Computed values

We ran hybrid DFT (HSE06) on triclinic SnHg₂GeAs₃P (P1) and found that its volume is 26 Å³/atom.
We ran rVV10 on monoclinic BiYSe₂F₂ (Pm) and found that its volume is 21 Å³/atom.
We ran DFT (LDA) on wurtz-stannite Cu₂MgSiS₄ (-2.4% biaxial strain in the (010) plane) and found that its volume is 18 Å³/atom. Measurements on unstrained Cu2MgSiS4 (Pmn21) find a volume of 18.83 Å³/atom (293 K, diffraction).
When L12 Pt₃Ti (at 8 GPa) is calculated with MS-PBEl, the volume is 14 Å³/atom. In experiments on Pt3Ti (Pm-3m) at ambient pressure, the volume is 14.80 Å³/atom (diffraction).
When orthorhombic NiV₅ (Cmmm) (at 6 GPa) is calculated with HISS, the volume is 12 Å³/atom.
We ran DFT (r2SCAN) on CaCdOSe (P63mc) and found that its volume is 21 Å³/atom.
We ran DFT-PBEsol on rhombohedral lanthanum ferrite (remark: doubtful) and found that its volume is 11 Å³/atom. Measurements on LaFeO3 (Pnma) find a volume of 12.14 Å³/atom (275 K, diffraction).
When tetragonal AuMoTi₂ (P4/mmm) is calculated with HSEsol, the volume is 16 Å³/atom.
When monoclinic Sn₃Zn₈GeO₁₆ (Cm) is calculated with MACE-MPA-0 (machine-learned potential), the volume is 12 Å³/atom.
We ran DFT-PBEsol on orthorhombic AuMo₂ (Fmmm) and found that its volume is 16 Å³/atom.
We ran mBEEF on orthorhombic strontium orthostannate (Cmce) (-3% biaxial strain in the (100) plane) and found that its volume is 15 Å³/atom.
When monoclinic In₂Ba₃As₄ (C2/m) is calculated with DFT (LDA), the volume is 30 Å³/atom.
When tetragonal CdAg₂GeSe₄ (I4̄) is calculated with DFT-PBEsol, the volume is 26 Å³/atom.
We ran rev-vdW-DF2 on tetragonal PdNiLaAs₂ (I4̄m2) and found that its volume is 19 Å³/atom.
We ran DFT (r2SCAN) on tetragonal Ag₂Y₃Ce (P4/mmm) and found that its volume is 26 Å³/atom.
When tetragonal Ga₂ZnZr (P4/mmm) is calculated with DFT-PBEsol, the volume is 16 Å³/atom.
We ran DFT-PBEsol on orthorhombic PbNb₅ (Cmmm) and found that its volume is 18 Å³/atom.
When orthorhombic Cd₂Fe (Cmcm) is calculated with DFT-PBEsol, the volume is 17 Å³/atom.
When half-Heusler BiPtEr is calculated with CHGNet 0.3.0 (machine-learned potential), the volume is 25 Å³/atom.
When Au2Al2Se3S (P1) is calculated with hybrid DFT (HSE06), the volume is 21 Å³/atom.
We ran DFT (r2SCAN) on tetragonal SrLiAs (P4/nmm) and found that its volume is 23 Å³/atom. When SrLiAs (Pnma) is measured, the volume is 23.13 Å³/atom (295 K, diffraction).
When B2 LuZn (Pm-3m) is calculated with HISS, the volume is 21 Å³/atom. As measured, it has a volume of 21.27 Å³/atom (diffraction).
When rhombohedral ordered Sr₀.₅Ca₀.₅S (R3̄m) (+2% biaxial strain in the (10-10) plane) is calculated with AM05, the volume is 26 Å³/atom.
When tetragonal NiAgP (P4/nmm) is calculated with OFR2, the volume is 14 Å³/atom.
We ran PET-MAD-S 1.6 (machine-learned potential) on zinc-blende MgSe (F-43m) (+1.5% biaxial strain in the (111) plane) and found that its volume is 27 Å³/atom.
We ran PET-MAD-S 1.6 (machine-learned potential) on In4Te3 (R-3m) and found that its volume is 30 Å³/atom. Measurements on In4Te3 (Pnnm) find a volume of 31.62 Å³/atom (diffraction).
We ran MACE-MPA-0 (machine-learned potential) on orthorhombic germanium ditelluride (Pbcn) and found that its volume is 30 Å³/atom.
We ran mBEEF on zinc-blende cadmium selenide and found that its volume is 29 Å³/atom. Experimentally, CdSe (P63mc) has a volume of 28.05 Å³/atom (diffraction).
When trigonal GaSnKF₆ (P312) is calculated with DFT (r2SCAN), the volume is 16 Å³/atom.
When tetragonal BiSrCs (P4/nmm) is calculated with hybrid DFT (HSE06), the volume is 51 Å³/atom.
We ran PET-OMat-S (machine-learned potential) on monoclinic AlB₅P₅As (Pm) (+1% uniaxial strain along [010]) and found that its volume is 14 Å³/atom.
We ran DFT-PBEsol on orthorhombic silicon carbide (I2₁2₁2₁) (+0.5% biaxial strain in the (001) plane) and found that its volume is 11 Å³/atom. Experimentally, unstrained SiC (R3m) has a volume of 10.35 Å³/atom (diffraction).